Computed values

CoAl2SO8 in Cmmm, -1.6% isotropic strain within the (001) plane by HSE → largest local magnetic moment (spin contribution) 0.871 Bohr magnetons, mean in-plane normal stress in the tension-positive convention -8.103 GPa
C16Co2F24Se8 in P-1 by HSE → largest local magnetic moment (spin contribution) 1.391 Bohr magnetons
TiMnO3 in R3c, under an applied pressure of 5 GPa by LDA+U → largest local magnetic moment (spin contribution) 4.544 Bohr magnetons; vs experiment: TiMnO3 (R3c) at ambient pressure: ordered moment 3.9 μB (for Mn, at 2 K, by neutron diffraction)
Eu2O3 in P-3m1, constrained to the Lu2O3 lattice by r²SCAN → largest local magnetic moment (spin contribution) 5.877 Bohr magnetons
Cs2UI6 in P-3m1 by PBEsol+U → largest local magnetic moment (spin contribution) 2.010 Bohr magnetons
CaCr2S4 in P2/m, spin-parallel state by WC → largest local magnetic moment (spin contribution) 2.750 Bohr magnetons
W2VTaS8 in Imm2 by HSEsol → largest local magnetic moment (spin contribution) 1.445 Bohr magnetons
LiNbCoAl in P42/mmc by HSE → largest local magnetic moment (spin contribution) 1.611 Bohr magnetons
VOCl, nanosheet, ε_biax = +1.2% in plane by r²SCAN → largest local magnetic moment (spin contribution) 1.880 Bohr magnetons, strain energy 2.474 meV per atom, average in-plane stress (tensile positive) 1.808 N/m
YCoF6 in R-3, constrained to the InCoF6 lattice by HSE → largest local magnetic moment (spin contribution) 3.329 Bohr magnetons
Na2NiCl5 in I4mm by HSE (remark: doubtful: it relaxed to a cell whose proportions differ from the given one's by over 8%) → largest local magnetic moment (spin contribution) 0.961 Bohr magnetons
Lu4Sc2RhO12 in P1 by GGA-PBEsol → largest local magnetic moment (spin contribution) 1.222 Bohr magnetons
WV2S2Se4 in P3m1, spins ferromagnetic by HSE06+D3(BJ) → largest local magnetic moment (spin contribution) 1.253 Bohr magnetons
BaTaIrO6 in P312 by r²SCAN → largest local magnetic moment (spin contribution) 1.191 Bohr magnetons
SrRhPdO6 in P312 by HSE → largest local magnetic moment (spin contribution) 1.352 Bohr magnetons
Sr2LaRuO6 in P4/mmm by r²SCAN → largest local magnetic moment (spin contribution) 2.124 Bohr magnetons